Calculated properties

Ba$_{3}$SeTe$_{2}$ [Immm] | PBEsol | V/N: 39.5 Å^3/atom
LaCu$_{2}$InO$_{4}$ [P-3m1], (0001) plane strained biaxially by -1.5% | SevenNet-0 (machine-learned potential) | V/N: 16.1 Å^3/atom
TiRhAs [F-43m], uniaxial strain ε = +2% along [111] | LAK | V/N: 17.4 Å^3/atom [observed: unstrained TiRhAs (Pnma): volume 14.88 Å³/atom (diffraction)]
Ta$_{4}$W [I4/m] | PET-OMat-S (machine-learned potential) | V/N: 17.8 Å^3/atom
Ga$_{3}$AlPSb$_{3}$ [Amm2] | PBEsol | V/N: 26.5 Å^3/atom
Sr$_{2}$CaWO$_{6}$ [I4/m] | PBEsol | V/N: 13.7 Å^3/atom [observed: Sr2CaWO6 (P21/c): volume 13.84 Å³/atom (293 K, diffraction)]
TiCo2Pt [P4/mmm], -1.5% biaxial strain in the (001) plane | SevenNet-l3i5 (machine-learned potential) | V/N: 12.9 Å^3/atom
Na$_{2}$SnZrSe$_{2}$S$_{2}$ [P2/m] | LDA | V/N: 22.2 Å^3/atom